## CdZn<sub>2</sub>Te<sub>3</sub> (Cmc2<sub>1</sub>)
vdW-DF2 results
computed largest energy gap near the Fermi level: 0.787 eV
computed E<sub>gap</sub> (HOMO-LUMO): 0.787 eV

## cesium tellurite (Cs<sub>2</sub>TeO<sub>3</sub>) (P3), bismuth dopant on a tellurium site, 1-in-6 replacement
HSE06 hybrid DFT results
computed largest energy gap near the Fermi level: 3.031 eV
computed E<sub>gap</sub> (HOMO-LUMO): 1.705 eV
total spin moment per cell: 1 μB
maximum local spin moment: 0.243 μB

## InSiTe<sub>3</sub> (P-31m)
HSE06+D3(BJ) results
computed largest energy gap near the Fermi level: 0.974 eV
computed E<sub>gap</sub> (HOMO-LUMO): 0.974 eV

## Bi6MoO12 (R-3)
HSE06 hybrid DFT results
computed largest energy gap near the Fermi level: 2.876 eV
computed E<sub>gap</sub> (HOMO-LUMO): 2.876 eV

## SnSSe (F-43m)
DFT-LDA results
computed largest energy gap near the Fermi level: 0.401 eV
computed E<sub>gap</sub> (HOMO-LUMO): 0.401 eV
measured: SnSSe (alloy, P-3m1): band gap = 1.59 eV (nanostructure, diffuse reflectance)

## BTO (BaTiO<sub>3</sub>) (C222<sub>1</sub>), sulfur dopant on an oxygen site (site 3 of 5), 1-in-18 replacement
B1WC results
computed largest energy gap near the Fermi level: 2.298 eV
computed E<sub>gap</sub> (HOMO-LUMO): 2.298 eV
measured: BaTiO3 (perovskite): band gap = 3.2 eV (approximate, undoped)

## Zn<sub>3</sub>CdSe<sub>4</sub> (Pmm2), neutral vacancy on the zinc sublattice (site 1 of 2), supercell of 32 atoms
DD-RSH-CAM results
remark: doubtful: a hybrid seldom loses a moment, so this one has probably kept a false state from its start
computed largest energy gap near the Fermi level: 2.166 eV
computed E<sub>gap</sub> (HOMO-LUMO): 0.000 eV
total spin moment per cell: 0.000 μB
maximum local spin moment: 0.000 μB
measured: Zn3CdSe4 (alloy, F-43m): band gap = 2.46 eV (film, 15 K, photoluminescence)

## orthorhombic lanthanum lutetium oxide
HSE06 hybrid DFT results
computed largest energy gap near the Fermi level: 6.361 eV
computed E<sub>gap</sub> (HOMO-LUMO): 6.361 eV
measured: optical gap = 5.6 eV (perovskite)